Simulation summary

DFT (PBE) run on Sr2RuNbO6 in P4/mmm, +1.6% biaxial strain in the (110) plane finished: total magnetic moment per atom = 0.12 Bohr magnetons per atom
DFT-LDA run on tetragonal YAgSb2 in P4/nmm, #129 finished: density of states N(E) averaged over approximately EF ± 0.2 eV = 0.282 states/eV per atom
DFT (PBE) run on hexagonal NaSrP in P-62m, #189, -1% (0001) biaxial strain finished: strain energy = 1.524 meV atom⁻¹, mean in-plane stress σ∥ (positive = tensile) = -0.845 GPa
PBE+D3(BJ) run on CdCl2-type NiCl2 in R-3m, #166 finished: atomic volume = 19.5 A^3/atom; vs measured: volume 20.31 Å³/atom (diffraction)
GFN1-xTB (tight binding) run on karrooite (MgTi2O5), external pressure of 6 GPa finished: atomic volume = 9.5 A^3/atom; vs measured: MgTi2O5 (Cmcm) at ambient pressure: volume 11.37 Å³/atom (diffraction)
HSE06@PBE run on trigonal CaSnPbCl6 in P312, #149, +2.4% (0001) biaxial strain, out-of-plane dimension fixed finished: calculated energy band gap = 3.74 eV
DFT (PBEsol) run on hexagonal HgZnS2 in P6_3mc, #186 finished: bulk modulus B = 67 GPa
DFT (r2SCAN) run on trigonal GeBi2Sb2Te7 in P-3m1, #164 finished: calculated energy band gap = 0.48 eV
PBE+rVV10L run on orthorhombic CeNiSi2 in Cmcm, #63, -2% (001) biaxial strain finished: density of states N(E) averaged over approximately EF ± 0.2 eV = 1.047 states/eV per atom
rev-vdW-DF2 run on hexagonal TaWTe4 in P-6m2, #187 finished: atomic volume = 26.2 A^3/atom
DFT (PBE) run on orthorhombic FeCo9 in Amm2, #38, external pressure of 3 GPa finished: total magnetic moment per atom = 1.68 Bohr magnetons per atom
SCAN run on β-Si3N4, initialized in the P63 phase (remark: doubtful: it includes the strain energy of another functional's geometry) finished: E_form = -1.24 eV atom⁻¹; vs measured: formation enthalpy -828 kJ/mol (powder, 298.15 K, fluorine combustion calorimetry)